Q: What does DFT (PBEsol) give for AsMgSb [I212121] (remark: doubtful)?
A: The mean electronic relative permittivity is 15.03 and the long-wavelength refractive index (mean over directions) is 3.876.

Task: estimate the PET-OMat-S (machine-learned potential) result for Cu4Ni2Sn3Sb3 [R32].
Answer: lowest optical phonon at the zone centre (negative if imaginary) 63.23 cm⁻¹

Task: estimate the DFT (r2SCAN) result for Ti3MoCuNi [I4/mmm].
Answer: density 6.915 g/cm³, mean distance to the nearest neighbour 2.632 Å, lattice constant a 4.427 Å, lattice constant c 17.73 Å, mean distance from Cu to its 14 nearest neighbours 2.827 Å and mean distance from Ni to its 14 nearest neighbours 2.835 Å

Q: What does DFT (r2SCAN) give for Al2GaN2P [P3m1] (uniaxially strained by -2.25% along [11-20], zero transverse strain) (remark: doubtful)?
A: The resistivity at 300 K is 35.3 μΩ cm.

Task: estimate the HSE06+D3(BJ) result for PtTe [R-3m] (uniaxial [1-100] strain of -2.4%).
Answer: calculated band gap 0.00 eV
Measurements on unstrained PtTe (R-3m) find a band gap of 0 eV (a metal, no gap).

Q: What does PET-MAD-S 1.6+D3(BJ) (machine-learned potential) give for ordered Sr0.75Ca0.25Se2 [P2] (uniaxial [001] strain of +0.8%)?
A: The energy relative to the unstrained cell is 0.138 meV/atom and the uniaxial stress, positive in tension is 0.198 GPa.

Q: What does PET-OMat-S (machine-learned potential) give for AgCu4Pt4Ti [Pmmm]?
A: The lowest optical phonon at the zone centre (negative if imaginary) is 37.89 cm⁻¹.

Q: What does OFR2 give for CoNNi2Pd [P4/mmm]?
A: The density of states within about 0.2 eV of the Fermi level is 1.032 states/eV per atom, the spin polarisation near the Fermi level is -60.74 % and the largest spin moment on one atom is 1.646 μB.

Task: estimate the HSE06+D3(BJ) result for S2Se4Ti3 [P-3m1] (remark: doubtful: it includes the strain energy of another functional's geometry).
Answer: formation energy -1.36 eV/atom

Q: What does rigid-ion Morse (force field) give for GeNiO3 [R-3]?
A: The bulk modulus is 200 GPa.

Q: What does DFT-LDA give for δ′-Ti2N [I41/amd]?
A: The lowest optical phonon at the zone centre (negative if imaginary) is 221.6 cm⁻¹.

Q: What does HISS+SOC give for Cs2PbCl6 [P-3m1]?
A: The calculated smallest direct gap is 3.424 eV, the shear modulus (Hill average) is 3.09 GPa, the Young's modulus (Hill average) is 8.22 GPa, the elastic constant C11 is 23.09 GPa, the elastic constant C12 is 7.43 GPa and the elastic constant C13 is 2.25 GPa.